Computed values

crystal; symmetry; system; theory; computed minimum direct band gap [eV]; lab value
Sc3InN4; C2/m; -; HSEsol; 2.362; -
ScRhZn₄; F4̄3m; under uniaxial strain of +2.4% in the [001] direction, other dimensions fixed; sX-LDA; 0.596; -
SnS; Cmc21; at 4 GPa; HSE06; 1.034; SnS (alpha-SnS, orthorhombic Pnma) at ambient pressure: smallest direct gap = 1.3 eV (single crystal, 300 K, spectroscopic ellipsometry)
GeO₂; Pna2₁; -; HISS; 7.078; GeO2 (rutile, P42/mnm): band gap = 4.68 eV
CdPbF₆; R3̄; at the lattice parameters of MgPbF₆; GW (G₀W₀@HSE06); 6.056; -
SrMg₂N₂; P3̄m1; (0001) in-plane biaxial strain of +2%; HSE06; 2.705; -
1T-HfSe2; P-3m1; +3% shear strain between [1-100] and [0001]; LDA; 1.291; unstrained HfSe2 (1T, P-3m1): smallest direct gap = 2.02 eV (reflectivity)
LiAgTa2Se6; R3; -; HSE06; 1.402; -